DFT results

crystal	space group	case	functional	remark	result	lab value
Ag$_2$CuTa$_4$	Cmmm, #65	-	WC	-	average DOS within approximately ±0.2 eV of the Fermi level 0.807 states/eV per atom	-
SnCo$_4$Ag	F$\bar{4}$3m, #216	-	DFT-PBEsol	-	elastic modulus C$_{44}$ 39.02 GPa; largest single-site spin moment (m$_{max}$) 1.532 μB; VRH Poisson's ratio 0.406; polycrystalline longitudinal elastic wave velocity v$_l$ 4.641 km s⁻¹; polycrystalline transverse sound velocity 1.847 km s⁻¹; elastic-constant Debye temperature T$_D$ 264.2 K	-
InNaCs$_2$Cl$_4$	P2/m, #10	-	SevenNet-l3i5 (machine-learned potential)	-	Voigt–Reuss–Hill shear modulus 5.63 GPa; VRH-averaged elastic modulus E 15.15 GPa; VRH Poisson's ratio 0.345; polycrystalline longitudinal elastic wave velocity v$_l$ 2.753 km s⁻¹; polycrystalline transverse sound velocity 1.338 km s⁻¹; elastic-constant Debye temperature T$_D$ 135.6 K	-
AgZr$_2$	Immm, #71	-	hybrid DFT (HSE06)	-	formation energy -0.11 eV atom⁻¹	-
Ag2AsPN4	I-4	-	PET-OMAD-S (machine-learned potential)	-	Voigt–Reuss–Hill shear modulus 55.82 GPa; VRH-averaged elastic modulus E 150.2 GPa; frequency of the highest optical mode at Γ in the computed cell 908.0 1/cm; VRH Poisson's ratio 0.345; polycrystalline longitudinal elastic wave velocity v$_l$ 5.979 km s⁻¹; polycrystalline transverse sound velocity 2.904 km s⁻¹	-
Zn$_3$AgMg$_2$	R$\bar{3}$m, #166	-	DFT-PBEsol	-	cell volume per atom 16.4 Å3/atom	-
PtMo	Pmma, #51	(010) biaxial strain, ε = -0.8%	hybrid DFT (HSE06)	-	wavenumber of the lowest-lying optical phonon at the Brillouin zone centre (negative if imaginary) 101.0 1/cm	-
Mo$_2$W	P$\bar{1}$, #2	(010) biaxial strain, ε = -1.5%	DFT (r2SCAN)	-	wavenumber of the lowest-lying optical phonon at the Brillouin zone centre (negative if imaginary) 126.2 1/cm	-
ZrSiC$_2$	P6$_3$mc, #186	-	PET-OMAD-S+D3(BJ) (machine-learned potential)	-	cell volume per atom 13.0 Å3/atom	-
NiRuNb$_2$	P4/mmm, #123	-	hybrid DFT (HSE06)	-	formation energy -0.18 eV atom⁻¹	-
YCuGe	P6$_3$mc, #186	-	DFT-PBEsol	doubtful	c 7.191 Å	a = 4.222, c = 7.331 Å (polycrystal, powder X-ray diffraction)
CaGeIn4S8	R3m	-	DFT (r2SCAN)	-	average DOS within approximately ±0.4 eV of the Fermi level 0.118 states/eV per atom	-
ScLuSe$_2$	R3m, #160	-	hybrid DFT (HSE06)	-	cell volume per atom 21.3 Å3/atom	-
Pt$_2$VSe$_4$Te$_2$	C2/m, #12	-	DFT (LDA)	-	average DOS within approximately ±0.2 eV of the Fermi level 0.604 states/eV per atom; spin polarization near the Fermi level 65.50 %; largest single-site spin moment (m$_{max}$) 1.455 μB	-
Ga$_2$NiS$_4$	C2/m, #12	-4.5% [010] uniaxial strain	r2SCAN+rVV10	-	calculated band gap 0.88 eV	unstrained Ga2NiS4 (P-3m1): band gap = 1.6 eV (0 K, indirect absorption edge against temperature)
Sc$_2$S$_3$	R$\bar{3}$c, #167	(11$\bar{2}$0) biaxial strain, ε = +1.6%	hybrid DFT (HSE06)	-	calculated band gap 2.54 eV	unstrained Sc2S3 (Fddd): band gap = 2.8 eV
Pt$_2$Nb$_3$Ta$_5$	Amm2, #38	-	MACE-MPA-0 (machine-learned potential)	-	polycrystalline transverse sound velocity 1.937 km s⁻¹; elastic-constant Debye temperature T$_D$ 249.7 K	-
Al$_2$Ga$_2$InP$_5$	I$\bar{4}$m2, #119	-	PET-OMAD-S (machine-learned potential)	-	elastic modulus C$_{44}$ 50.95 GPa; VRH Poisson's ratio 0.281; estimated Vickers hardness (empirical correlation) 5.939 GPa; polycrystalline longitudinal elastic wave velocity v$_l$ 5.975 km s⁻¹; polycrystalline transverse sound velocity 3.297 km s⁻¹; elastic-constant Debye temperature T$_D$ 394.9 K	-
Sr2CN2F2	P-3m1	-0.5% uniaxial strain along [1-100]	DFT (r2SCAN)	-	wavenumber of the lowest-lying optical phonon at the Brillouin zone centre (negative if imaginary) 69.73 1/cm	-
BiMgNa	F$\bar{4}$3m, #216	-	AM05	-	formation energy -0.29 eV atom⁻¹	-
cubic perovskite MoBaO$_3$	Pm$\bar{3}$m, #221	-3% uniaxial deformation along [111], cell otherwise fixed	DFT-PBEsol	-	average DOS within approximately ±0.2 eV of the Fermi level 0.348 states/eV per atom; ΔE vs. the undeformed cell 12.50 meV/atom; uniaxial tensile stress (negative in compression) -10.23 GPa	-
ZrTiGeSe$_6$	R3, #146	-	DFT (LDA)	doubtful: it includes the strain energy of another functional's geometry	formation energy -0.80 eV atom⁻¹	-
Cd2ZnSSe2	Imm2	-	DFT-PBEsol	doubtful	average high-frequency dielectric constant 7.419; directionally averaged long-wavelength refractive index 2.724	-
H$_2$HgF$_4$	C2/m, #12	-	optB88-vdW	doubtful	hole effective mass (harmonic mean over directions) 3.785 m_e	-
wurtzite BeSe	P63mc	+3% biaxial strain in the (11-20) plane	DFT (r2SCAN)	-	cell volume per atom 18.1 Å3/atom	-
RbNaS	P4/nmm	+1% uniaxial strain along [001]	DFT-PBEsol	-	lattice constant a 4.635 Å; c 7.617 Å; volumetric mass density 2.852 g/cm3; average nearest-neighbour interatomic distance 2.988 Å; d$_{min}$(Rb–first shell) 3.340 Å; first-shell Rb bond distance (max.) 3.546 Å	unstrained RbNaS (PbFCl type, P4/nmm): a = 4.696, c = 7.559 Å
GaTi$_2$N	R$\bar{3}$m, #166	-	DFT (r2SCAN)	-	ab-plane electron-phonon resistivity at 300 K 23.35 μΩ-cm; phonon-induced electrical resistivity in the c direction at 300 K 24.97 μΩ-cm; λ$_e$-ph 0.318; electronic MFP λ$_e$ (T = 300 K) 7.441 nm	-
Sn$_2$CdPtBa	Imm2, #44	-	optB88-vdW	-	cell volume per atom 28.5 Å3/atom	-
MnC2N2SeS	Cm	-	r2SCAN+rVV10	not the ground state	avg. NN distance at the Mn site (2 neighbors) 2.046 Å	-
zinc blende CdSe	F$\bar{4}$3m, #216	-	DFT-PBEsol	-	directionally averaged lattice thermal conductivity κ$_L$ at 300 K 8.885 W/mK; mean phonon thermal conductivity κ$_{ph}$ at 300 K, excluding phonon-isotope scattering 9.203 W/mK	CdSe (P63mc): thermal conductivity = 9 W/(m K) (295 K)
AlW$_2$	P$\bar{3}$m1, #164	-	hybrid DFT (HSE06)	-	bulk modulus 250 GPa	-
MnO	Cmc2$_1$, #36	(001) biaxial strain, ε = -3%	r2SCAN0	-	magnetic moment per atom 0.00 μB per atom	-